Simulation summary

optB88-vdW gives AsNb3P3Ta (Cm) (under 15 GPa pressure) a density of electronic states g(E) within roughly 0.2 eV on either side of the Fermi level of 0.131 states/eV per atom.

DFT-LDA gives manganese aluminum boride MAB phase ((100) plane strained biaxially by -2.4%) a density of electronic states g(E) within roughly 0.2 eV on either side of the Fermi level of 0.657 states/eV per atom and a largest local magnetic moment (spin contribution) of 0.000 Bohr magnetons. Measurements on unstrained Mn2AlB2 (Cmmm) find an ordered moment of 0.71 μB (for Mn, 1.6 K, neutron powder diffraction).

OFR2 predicts that intermetallic V2CrFe (Fm-3m) has a density of electronic states g(E) within roughly 0.2 eV on either side of the Fermi level of 0.405 states/eV per atom.

r2SCAN meta-GGA predicts that hafnium vanadium carbide (HfV4C5) (R-3m) has a density of electronic states g(E) within roughly 0.2 eV on either side of the Fermi level of 0.344 states/eV per atom.

r²SCAN+SOC gives intermetallic Pt3Pd2Cu (P-3m1) (under 3 GPa pressure) a density of electronic states g(E) within roughly 0.2 eV on either side of the Fermi level of 1.326 states/eV per atom.

vdW-DF-cx gives diniobium carbide (Pnnm) a density of electronic states g(E) within roughly 0.2 eV on either side of the Fermi level of 0.461 states/eV per atom.

r2SCAN meta-GGA gives CHf2Mn2Si2 (I4/mmm) a density of electronic states g(E) within roughly 0.2 eV on either side of the Fermi level of 0.500 states/eV per atom, a spin polarization ratio near the Fermi energy of -6.78 % and a largest local magnetic moment (spin contribution) of 1.304 Bohr magnetons.

optB88-vdW gives ReSSe3Sn (Pm) a density of electronic states g(E) within roughly 0.2 eV on either side of the Fermi level of 0.592 states/eV per atom, a spin polarization ratio near the Fermi energy of 30.32 % and a largest local magnetic moment (spin contribution) of 0.849 Bohr magnetons.